First-principles data

compound & space group & system & theory & remark & result & lab value \\
\hline
Li$_2$NbVTe$_4$ & P$\bar{6}$m2, No. 187 & - & PET-OMat-S (machine-learned potential) & without LO-TO splitting & top optical phonon 264 cm-1 & - \\
C$_6$N$_6$Te$_3$ & P2$_1$/m, No. 11 & in the C$_6$N$_6$Se$_3$ lattice & DFT-LDA & - & computed smallest direct gap 0.558 eV & - \\
ScTa$_5$ & Cm, No. 8 & P = 1 GPa & DFT (PBEsol) & - & volume 18.3 Å³/atom & - \\
Ag$_2$ZnSiS$_2$Te$_2$ & C2, No. 5 & - & PET-MAD-S 1.6 (machine-learned potential) & - & energy of formation -0.39 eV/atom & - \\
ScCdGa & P$\bar{6}$m2, No. 187 & in the ScAgGa lattice & r2SCAN meta-GGA & - & density of states within about 0.2 eV of the Fermi level 0.593 states/eV per atom; mean Fermi velocity 5.047 10⁵ m/s & - \\
Ni$_2$MoGe$_2$Si$_4$ & C222, No. 21 & - & PET-OMat-S (machine-learned potential) & - & lowest optical phonon at the zone centre (negative if imaginary) -67.31 cm⁻¹ & - \\
ZrTaSTe3 & P3m1 & +1.5% biaxial strain in the (0001) plane & DFT-LDA & - & density of states within about 0.2 eV of the Fermi level 0.686 states/eV per atom & - \\
CsI$_3$ & R$\bar{3}$m, No. 166 & - & DFT (PBEsol) & - & volume 71.7 Å³/atom & CsI3 (Pnma): volume = 47.45 Å³/atom (diffraction) \\
Hf$_3$B$_4$ & Immm, No. 71 & P = 10 GPa & HSEsol & - & computed band gap 0.00 eV & - \\
CGeSi$_3$ & C2/m, No. 12 & P = 8 GPa & GFN1-xTB (tight binding) & - & density of states within about 0.2 eV of the Fermi level 0.114 states/eV per atom & - \\
Ta$_2$MoO$_6$ & P$\bar{3}$1m, No. 162 & - & MACE-MPA-0 (machine-learned potential) & without LO-TO splitting & top optical phonon 611 cm-1 & - \\
Cd2Zn2Se3Te & C2 & +0.5% biaxial strain in the (001) plane & evGW0@r2SCAN & - & computed band gap 1.78 eV & - \\